{"formula": "face-centered cubic palladium", "case": "at 5 GPa", "xc": "PET-OMat-S (machine-learned potential)", "mean atomic volume [Å3/atom]": 14.9, "experiment": "Pd (Fm-3m) at ambient pressure: volume = 14.75 Å³/atom (diffraction)"}
{"formula": "orthorhombic ordered AlTa0.5Nb0.5O4", "sg": "Pnc2", "xc": "GGA-PBEsol", "m_h* (harmonic average over directions) [m_0]": 1.448}
{"formula": "hexagonal cadmium sulfide", "sg": "P63mc", "xc": "PET-OMat-S (machine-learned potential)", "bulk modulus B_0 [GPa]": 54, "experiment": "CdS (hexagonal, P63mc): bulk modulus = 59 GPa (293 K, polycrystal average from single-crystal data)"}
{"formula": "hexagonal RuIr", "sg": "P-6m2", "xc": "GGA-PBE", "a-axis lattice constant [angstrom]": 2.736, "lattice parameter c [angstrom]": 4.364, "calculated density [g/cm³]": 17.22, "average nearest-neighbor distance [angstrom]": 2.693, "smallest first-neighbour distance of ruthenium [angstrom]": 2.693, "longest Ru–neighbour distance in the first coordination sphere [angstrom]": 2.736}
{"formula": "hexagonal ordered Sn0.5Ge0.5", "sg": "P63mc", "case": "+1.2% [0001] uniaxial strain", "xc": "PW91", "average DOS within approximately ±0.2 eV of the Fermi level [states/eV per atom]": 0.048, "strain energy per atom [meV per atom]": 1.289, "applied uniaxial stress (σ > 0 for tension) [GPa]": 1.152}
{"formula": "tetragonal zirconium silicate", "sg": "I41/amd", "case": "(100) in-plane biaxial strain of -1.5%", "xc": "GGA-PBE", "lattice parameter c [angstrom]": 5.934, "calculated density [g/cm³]": 4.631, "average nearest-neighbor distance [angstrom]": 1.710, "smallest first-neighbour distance of silicon [angstrom]": 1.628, "longest Si–neighbour distance in the first coordination sphere [angstrom]": 1.629, "perpendicular strain ε_⊥ along the (100) normal [%]": 0.827, "experiment": "unstrained ZrSiO4 (zircon, I41/amd): a = 6.59, c = 5.94 Å, density = 4.68 g/cm³ (298 K, approximate)"}
{"formula": "wurtzite magnesium oxide", "sg": "P63mc", "case": "biaxially strained by +3% in the (11-20) plane, cell otherwise fixed", "xc": "GGA-PBEsol", "strain energy per atom [meV per atom]": 15.55, "average in-plane normal stress (+ tensile, − compressive) [GPa]": 6.919}
{"formula": "wurtzite gallium arsenide", "sg": "P63mc", "xc": "GW (G0W0 from PBE)", "calculated energy band gap [eV]": 0.93, "experiment": "GaAs (phase not stated): band gap = 1.43 eV (E0 gap)"}
{"formula": "delta′-niobium nitride", "sg": "P63/mmc", "xc": "GGA-PBE", "mean atomic volume [Å3/atom]": 10.7, "experiment": "volume = 10.55 Å³/atom (diffraction)"}
{"formula": "rhombohedral TiCoAl2", "sg": "R3m", "xc": "PET-OMat-S (machine-learned potential)", "min. optical phonon freq. at Γ (imag. as negative) [cm⁻¹]": 70.19}
{"formula": "Pb2HfTiO6", "sg": "P4mm", "case": "at 20 GPa", "xc": "HSE06", "calculated energy band gap [eV]": 2.95}
{"formula": "orthorhombic BaPbTi2O6", "sg": "Pmm2", "xc": "GGA-PBEsol", "formation energy per atom [eV per atom]": -2.82}
{"formula": "orthorhombic Ag3CuAl8", "sg": "C222", "case": "(001) in-plane biaxial strain of +1.6%", "xc": "EAM (force field)", "strain energy per atom [meV per atom]": 1.395, "average in-plane normal stress (+ tensile, − compressive) [GPa]": 0.760}
{"formula": "KZnP", "sg": "P63/mmc", "case": "-1% biaxial strain in the (0001) plane", "xc": "HSE06@PBE", "calculated energy band gap [eV]": 1.68}
{"formula": "trigonal ordered WS1.5Se0.5", "sg": "P3m1", "case": "fixed Ge2S3Se cell", "xc": "LDA", "average DOS within approximately ±0.4 eV of the Fermi level [states/eV per atom]": 0.486}
{"formula": "cubic gallium phosphide", "sg": "F-43m", "case": "fixed GaAs cell", "xc": "GW (G0W0 from PBE)", "calculated energy band gap [eV]": 1.53, "experiment": "unstrained GaP (zinc blende, F-43m): band gap = 2.26 eV (indirect)"}